Computed values

DFT (PBEsol) gives TiW2NbO8 in P2/m (+2% biaxial strain in the (010) plane) a lattice constant a of 4.967 Å, a lattice constant b of 2.755 Å, a lattice constant c of 9.930 Å, a density of 7.780 g/cm³, a mean distance to the nearest neighbour of 1.995 Å and a shortest distance from Ti to its first shell of neighbours of 1.974 Å.
DFT (PBEsol) gives Al₃ScO₆ in R3 (uniaxial strain ε = +3.6% along [0001]) a lattice constant a of 4.885 Å, a lattice constant c of 13.70 Å, a density of 3.905 g/cm³, a mean distance to the nearest neighbour of 1.894 Å, a shortest distance from Al to its first shell of neighbours of 1.869 Å and a longest distance from Al to its first shell of neighbours of 2.041 Å.
DFT (PBEsol) predicts that In2GaAlSb4 in Pmm2 has a lattice constant a of 4.476 Å, a lattice constant b of 8.954 Å, a lattice constant c of 6.321 Å, a density of 5.332 g/cm³ and a mean distance to the nearest neighbour of 2.707 Å.
In experiments on Fe2AlB2 (Cmmm), a = 2.926, b = 11.032, c = 2.868 Å (powder XRD, on the paper's own axes). DFT (PBE) gives Fe2AlB2 in Cmmm a lattice constant a of 2.915 Å, a lattice constant b of 11.02 Å, a lattice constant c of 2.853 Å, a density of 5.809 g/cm³ and a mean distance to the nearest neighbour of 2.011 Å.
PBE+U gives TaErEu₂O₆ in Fm3̄m a lattice constant a of 8.369 Å.
PBE+D3(BJ) gives ordered In₀.₅Ga₀.₅Se₀.₅S₀.₅ in P3m1 (under 1 GPa) a lattice constant a of 3.784 Å, a lattice constant c of 15.84 Å, a density of 4.997 g/cm³, a mean distance to the nearest neighbour of 2.499 Å, a shortest distance from In to its first shell of neighbours of 2.508 Å and a longest distance from In to its first shell of neighbours of 2.610 Å.
DFT (PBEsol) predicts that EuZrPd4As2 in R-3m (at 2 GPa) has a lattice constant a of 4.548 Å, a lattice constant c of 23.39 Å, a density of 9.734 g/cm³, a mean distance to the nearest neighbour of 2.660 Å and a mean distance from the Eu site to its 14 nearest neighbours of 3.116 Å.
DFT-LDA predicts that ordered Ta₀.₅Nb₀.₅MoNi₆ in Pmm2 (-1.5% (001) biaxial strain) has a lattice constant a of 4.888 Å, a lattice constant b of 8.189 Å, a lattice constant c of 4.468 Å, a density of 10.87 g/cm³, a mean distance to the nearest neighbour of 2.424 Å and a shortest distance from Ta to its first shell of neighbours of 2.445 Å.
DFT (PBEsol) predicts that HfCo2Si in P4/mmm (-1% uniaxial strain along [110]) has a lattice constant a of 2.767 Å, a lattice constant c of 6.489 Å, a density of 10.84 g/cm³, a mean distance to the nearest neighbour of 2.446 Å, a shortest distance from Hf to its first shell of neighbours of 2.735 Å and a longest distance from Hf to its first shell of neighbours of 2.767 Å.
As measured, CrSb2 (Pnnm) has a = 6.02 Å (γ oP6, on the paper's own axes) and a density of 7.25 g/cm³ (loellingite, 80 K). DFT (PBEsol) predicts that CrSb2 in Pnnm has a lattice constant a of 6.022 Å, a lattice constant b of 6.763 Å, a lattice constant c of 3.149 Å, a density of 7.653 g/cm³ and a mean distance to the nearest neighbour of 2.653 Å.
r2SCAN+D3(BJ) predicts that AuGaSSe in Cm (+0.5% biaxial strain in the (001) plane) has a lattice constant a of 10.22 Å, a lattice constant b of 4.365 Å, a lattice constant c of 4.027 Å, a density of 7.013 g/cm³, a mean distance to the nearest neighbour of 2.388 Å and a shortest distance from Ga to its first shell of neighbours of 2.332 Å.
DFT (PBEsol) gives ordered BaZr₀.₅Ti₀.₅O₃ in P4/mmm a lattice constant a of 4.106 Å, a lattice constant c of 8.141 Å, a density of 6.169 g/cm³, a mean distance to the nearest neighbour of 2.175 Å, a shortest distance from O to its first shell of neighbours of 1.940 Å and a longest distance from O to its first shell of neighbours of 2.130 Å.
DFT (PBEsol) gives Ni₂PdPtGe₄ in Pm (+2.25% (001) biaxial strain) a lattice constant a of 5.643 Å, a lattice constant b of 3.645 Å, a lattice constant c of 5.801 Å, a density of 9.870 g/cm³, a mean distance to the nearest neighbour of 2.422 Å and a shortest distance from Pt to its first shell of neighbours of 2.421 Å.
DFT (PBEsol) gives ordered NiGe₀.₅Si₀.₅ in Pmn2₁ (uniaxial strain ε = +2% along [010]) a lattice constant a of 3.330 Å, a lattice constant b of 5.356 Å, a lattice constant c of 5.619 Å, a density of 7.229 g/cm³, a mean distance to the nearest neighbour of 2.303 Å and a shortest distance from Ge to its first shell of neighbours of 2.346 Å.
DFT (PBEsol) gives ordered InP₀.₅As₀.₅ in P4̄m2 (under 1 GPa) a lattice constant a of 4.204 Å, a lattice constant c of 5.932 Å, a density of 5.314 g/cm³, a mean distance to the nearest neighbour of 2.559 Å, a shortest distance from In to its first shell of neighbours of 2.545 Å and a longest distance from In to its first shell of neighbours of 2.601 Å.
DFT (PBE) predicts that SnSiO4 in Pmmm (at 20 GPa) has a lattice constant a of 2.927 Å, a lattice constant b of 6.234 Å, a lattice constant c of 6.335 Å, a density of 6.056 g/cm³, a mean distance to the nearest neighbour of 1.845 Å and a shortest distance from Sn to its first shell of neighbours of 1.904 Å.